Calculated properties

formula, space group, functional, volume [Å³ per atom], experiment
La2RhAl4Ge2, I4/mmm, PBEsol, 20, -
LiVOsPb, F-43m, HSE06, 15, -
Ta4Nb2Al7, R3m, SevenNet-l3i5 (machine-learned potential), 16, -
ScInGaCrO6, R3, B3PW91, 11, -
Ni3Au2CuSn6, P-3m1, PBEsol, 19, -
Ra2ScSbO6, Fm-3m, HSE06, 14, -
Pb5SnSe5S, Pm, PBEsol, 27, -
CoPt3, I4/mmm, PBEsol, 14, CoPt3 (Pm-3m): volume 14.06 Å³/atom (diffraction)